DFT results

With HSE06, we obtain for CsRb3I8 (space group Cm) (remark: doubtful: it includes the strain energy of another functional's geometry) a formation energy of -1.2 eV per atom.

Calculations on LuPd (space group P2_1/m) with r²SCAN yield a cell volume per atom of 21 Å3/atom. Experimentally, LuPd (Pm-3m) has a volume of 20.04 Å³/atom (diffraction).

Calculations on Ge6S2Se3Te (space group P2/m) with MACE-MPA-0 (machine-learned potential) yield a formation energy of -0.2 eV per atom.

Calculations on CaRh4P3 (space group P4/mmm) with PET-MAD-S 1.6 (machine-learned potential) yield a formation energy of -1.0 eV per atom.